- LiScTi2O6 (Pmc2_1), V_Li (q = 0), relative to the pure elements, supercell of 40 atoms: vdW-DF-cx (remark: doubtful: it includes the strain energy of another functional's geometry) E_form 5.12 eV
- rock-salt neptunium monoselenide(110) slab, t_film = 12.1 Å: DFT-LDA electron work function 3.20 eV
- Ba2TlPCl2(11-20) slab (P-6m2), t_film = 6.7 Å: DFT (r2SCAN) E_vac − E_CBM 2.41 eV
- HfZr2C3 (I4/mmm), P_C (next to 4 Hf and 2 Zr), 1/15 substitution: hybrid DFT (HSE06) DOS within ~0.4 eV of EF 0.118 states/eV per atom
- H2CoO2 (P-3m1), 2D slab, 2-layer slab: rMGGAC (remark: doubtful: the run may have ended in a false, metastable or unconverged electronic or spin state) DOS within ~0.2 eV of EF 0.971 states/eV per atom
- LaYO3 (lanthanum yttrium oxide) (P3m1), V_La (q = 0), relative to the pure elements, supercell of 30 atoms: WC (remark: doubtful: it includes the strain energy of another functional's geometry) E_form 12.77 eV
- TiS2 (titanium(IV) sulfide) (I4_1/amd): TPSS calculated E_LUMO − E_HOMO 0.000 eV
- VNbO4(001) slab (I4_1/a), t_film = 10.1 Å: BEEF-vdW magnetization M 0.33 μ_B/atom
- Ti2Pt2SSe7 (P3m1), Cl substituting for Se (site 6 of 7), 1 in 21: rev-vdW-DF2 (remark: doubtful: it includes the strain energy of another functional's geometry) substitution energy E_sub -0.94 eV
- Zn2OSe (I-42d), As_Se, 1/8 substitution: MS1 calculated max. energy gap near EF 0.216 eV, calculated E_LUMO − E_HOMO 0.099 eV
- Ti6TlSnC2 (Fm-3m): HSEsol calculated VBM–CBM gap 0.00 eV
- MgV4AlC2 (P-6m2), Tl_Al, 1/4 substitution: DFT (r2SCAN) a-axis lattice constant 2.940 Å, cell length c 13.63 Å, average distance from the dopant site to its 12 nearest neighbors 2.875 Å, volume change per atom 1.950 %
- La4NS3Cl3 (P63mc), Ge substituting for N, 1 in 4: DFT-LDA total magnetic moment per cell 1 μB, largest single-site spin moment (m_max) 0.446 μB
- CaZnPH (P6_3mc), V_H (q = 0), 32-atom simulation cell: r²SCANh calculated E_LUMO − E_HOMO 0.661 eV, total magnetic moment per cell 1 μB, largest single-site spin moment (m_max) 0.105 μB
- ordered Ge0.875Si0.125 (P1), P_Si, 1/4 substitution: DFT (r2SCAN) a-axis lattice constant 4.002 Å, b lattice parameter 6.917 Å, cell length c 6.936 Å, average distance from the dopant site to its 4 nearest neighbors 2.427 Å, volume change per atom 0.854 %
- ordered Ge0.25Si0.75 (P31m), P_Ge (site 2 of 2), 5.56% P-doped: hybrid DFT (HSE06) calculated max. energy gap near EF 0.761 eV, calculated E_LUMO − E_HOMO 0.000 eV
- CsYZnTe3 (Cmcm), As_Te (6-fold site), 1/18 substitution: PET-OMat-S (machine-learned potential) substitution energy E_sub 1.43 eV
- Ba2SiSe3S (P2_1): hybrid DFT (HSE06) crystal density 4.528 g/cc, avg. NN distance rNN 2.497 Å, a-axis lattice constant 6.965 Å, b lattice parameter 6.936 Å, cell length c 9.149 Å, lattice angle β of the conventional cell 108.4 °
- GaS (gallium(II) sulfide) (R-3m), Li_S, 1/14 substitution: rev-vdW-DF2 (remark: doubtful: the moment doesn't fit the electron count, so bands are partly filled on this k-mesh) calculated max. energy gap near EF 0.768 eV, calculated E_LUMO − E_HOMO 0.000 eV; vs measured: GaS (3-layer polytype, R-3m): band gap 2.55 eV (film, room-temperature photoluminescence)
- Ta7VC8 (P-1): DFT (r2SCAN) DOS within ~0.4 eV of EF 0.340 states/eV per atom
- B8 aluminium phosphide, Ru_Al, 1/18 substitution: MS1 DOS within ~0.4 eV of EF 0.182 states/eV per atom
- Lu2O3 (lutetia) (R-3c), (0001) slab, t_film = 7.4 Å: hybrid DFT (HSE06) specific surface energy 1.62 J/m2
- Mo (Pm-3n): DFT (r2SCAN) volume 15.9 Å³ per atom; vs measured: Mo (Im-3m): volume 15.58 Å³/atom (diffraction)
- LaPtBN(100) slab (P4/nmm), t_film = 9.5 Å: DFT-LDA (remark: doubtful) DOS within ~0.2 eV of EF 0.431 states/eV per atom